First-principles data

compound; space group; method; result; measured
Li3AlF6; R-3; PBEsol; E_f -3.21 eV per atom; Li3AlF6 (C2/c): formation enthalpy -3384 kJ/mol (298 K, NIST-JANAF thermochemical tables)
Li2TiWO6; Pc; HSE06; theoretical band gap 3.70 eV; -
RbAlF4 (rubidium tetrafluoroaluminate); P4/mmm; r2SCAN, of the electrons alone, at long wavelengths; "birefringence 0.013; real part of the refractive index 1.418"; -
Sc3Al2C2O2N; R-3m; r²SCAN; cell volume per atom 11.6 A^3/atom; -
CaPtN; Pmmm; r2SCAN+rVV10; net magnetic moment μ 0.00 Bohr magnetons per atom; -
Sr2AlSbO6; I4/mmm; r²SCAN; electron effective mass 0.34 m₀; -
SiI2 (silicon diiodide); Pnma; optB86b-vdW; theoretical band gap 0.98 eV; -
SrZn2N2; P-3m1; r²SCAN; E_f -0.43 eV per atom; -
BiZn2VO6; P-1; r²SCAN; "density 6.22 g/cm³; signed distance to the hull of all other phases (positive above) 3 meV atom⁻¹; cohesion energy 4.62 eV per atom"; -
Li2InSb; Fm-3m; HSE06; E_f -0.43 eV per atom; -
Pb3As2; R-3m; r2SCAN+rVV10; cell volume per atom 28.6 A^3/atom; -
KYO2; R-3m; DD-r2SCANH with spin-orbit coupling; theoretical band gap 7.11 eV; -